DFT results

SrIn2O4 (Pnma); optB88-vdW; lattice constant a 9.903 Å; lattice constant b 3.306 Å; lattice constant c 11.599 Å; vs lab value: a = 9.809, b = 3.265, c = 11.449 Å (diffraction, on the paper's own axes)
antifluorite Na2Se; revTPSS; lattice constant a 6.840 Å; vs lab value: a = 6.799 Å (C1)
monoclinic Bi7O5F11 (C2); optB88-vdW; lattice constant a 13.551 Å; lattice constant b 5.567 Å; lattice constant c 9.252 Å; cell angle β 95.89 degrees; vs lab value: a = 13.524, b = 5.529, c = 9.189 Å (293 K, powder X-ray diffraction, on the paper's own axes)
kesterite Cu2ZnGeS4 (I-4); rVV10; lattice constant a 5.388 Å; lattice constant c 10.697 Å; vs lab value: a = 5.342, c = 10.51 Å (X-ray diffraction)
A15 Nb3Pb; rev-vdW-DF2; lattice constant a 5.339 Å; vs lab value: a = 5.27 Å (Cr3Si type)
rock-salt LiCl (Fm-3m); PBE; lattice constant a 5.150 Å; vs lab value: a = 5.143 Å (X-ray diffraction)
scheelite-type SrWO4; r2SCANh; lattice constant a 5.423 Å; lattice constant c 11.910 Å; vs lab value: a = 5.417, c = 11.951 Å (scheelite)
orthorhombic CrB (Cmcm); LAK; lattice constant a 2.962 Å; lattice constant b 7.899 Å; lattice constant c 2.946 Å; vs lab value: a = 2.967, b = 7.868, c = 2.931 Å (Guinier-Hägg X-ray diffraction, on the paper's own axes)
CsTmZnTe3 (Cmcm); vdW-DF3-opt2; lattice constant a 4.351 Å; lattice constant b 16.617 Å; lattice constant c 11.485 Å; vs lab value: a = 4.347, b = 16.712, c = 11.516 Å (153 K, diffraction, on the paper's own axes)
Yb-211 (BaYb2CuO5); B3LYP; lattice constant a 12.147 Å; lattice constant b 5.658 Å; lattice constant c 7.199 Å; vs lab value: a = 12.065, b = 5.615, c = 7.057 Å (diffraction, on the paper's own axes)
buetschliite (K2Ca(CO3)2); LDA; lattice constant a 5.287 Å; lattice constant c 17.406 Å; vs lab value: a = 5.38, c = 18.12 Å (X-ray diffraction)
Li3NiCoMnO6 (C2); PBE0; lattice constant a 4.943 Å; lattice constant b 8.542 Å; lattice constant c 5.010 Å; cell angle β 109.35 degrees
Li2WO4-I; revPBE; lattice constant a 14.780 Å; lattice constant c 9.855 Å; vs lab value: a = 14.376, c = 9.616 Å (powder X-ray diffraction)
rhombohedral LiBaB9O15 (R-3c); rVV10; lattice constant a 11.055 Å; lattice constant c 17.135 Å; vs lab value: a = 10.964, c = 17.033 Å (293 K, diffraction)
orthorhombic Ba3ThSe7 (Imm2); vdW-DF3-opt2; lattice constant a 5.803 Å; lattice constant b 12.437 Å; lattice constant c 9.491 Å
Cs2CuCl4 (Pnma); HSEsol; lattice constant a 9.736 Å; lattice constant b 7.552 Å; lattice constant c 12.220 Å; vs lab value: a = 9.65, b = 7.48, c = 12.35 Å (orthorhombic, 0.3 K, Pnma setting, quoted from earlier diffraction work, on the paper's own axes)
full-Heusler LiPd2Ge; HSE06+D3; lattice constant a 5.906 Å; vs lab value: a = 6.008 Å (Heusler L21, 300 K, powder XRD)
TmPt3 (Pm-3m); LAK; lattice constant a 4.119 Å; vs lab value: a = 4.04 Å (X-ray powder diffraction)
NaCl-type SrSe; PBEsol; lattice constant a 6.198 Å; vs lab value: a = 6.23 Å (cF8)
alpha-Ti3SiC2; vdW-DF-cx; lattice constant a 3.052 Å; lattice constant c 17.611 Å; vs lab value: a = 3.066, c = 17.63 Å (powder X-ray diffraction)
3C-SiC; r2SCANh; lattice constant a 4.348 Å; vs lab value: a = 4.359 Å (3C, 300 K)
Heusler Ni2NbGa (Fm-3m); BLYP; lattice constant a 6.078 Å; vs lab value: a = 5.956 Å (experimental value quoted from Waki et al.)
A15 Mo3Al; PBE; lattice constant a 4.966 Å; vs lab value: a = 4.95 Å (A15)
cubic LiCu3TiS4 (P-43m); r2SCAN; lattice constant a 5.473 Å; vs lab value: a = 5.506 Å (single crystal, 293 K, single-crystal X-ray diffraction)
cubic Ca3Al2Si3O12 (Ia-3d); LAK; lattice constant a 11.881 Å; vs lab value: a = 11.851 Å (garnet, 298 K, X-ray diffraction)
beta-Cs2SO4; rVV10; lattice constant a 8.188 Å; lattice constant b 6.246 Å; lattice constant c 10.926 Å; vs lab value: a = 8.218, b = 6.244, c = 10.916 Å (diffraction, on the paper's own axes)
CsCl-type HfRu; HSE06; lattice constant a 3.218 Å; vs lab value: a = 3.225 Å (diffraction)
orthorhombic GdScO3 (Pnma); optB88-vdW; lattice constant a 5.768 Å; lattice constant b 7.959 Å; lattice constant c 5.493 Å; vs lab value: a = 5.745, b = 7.931, c = 5.481 Å (orthorhombic perovskite, Pnma setting, powder X-ray diffraction, on the paper's own axes)
monoclinic Ba2ZnV2O8 (P2_1/c); PBE; lattice constant a 8.068 Å; lattice constant b 16.347 Å; lattice constant c 6.207 Å; cell angle β 90.33 degrees
Pd3Si (Pnma); HSEsol; lattice constant a 5.758 Å; lattice constant b 7.502 Å; lattice constant c 5.204 Å; vs lab value: a = 5.735, b = 7.555, c = 5.26 Å (diffraction, on the paper's own axes)
orthorhombic Cu2ZnSiS4 (Pmn2_1); rVV10; lattice constant a 7.407 Å; lattice constant b 6.493 Å; lattice constant c 6.200 Å; vs lab value: a = 7.437, b = 6.4, c = 6.139 Å (single crystal, 296 K, single-crystal X-ray diffraction, on the paper's own axes)
Rh2S3 (Pbcn); HSE06; lattice constant a 8.448 Å; lattice constant b 5.970 Å; lattice constant c 6.134 Å; vs lab value: a = 8.462, b = 5.985, c = 6.138 Å (diffraction, on the paper's own axes)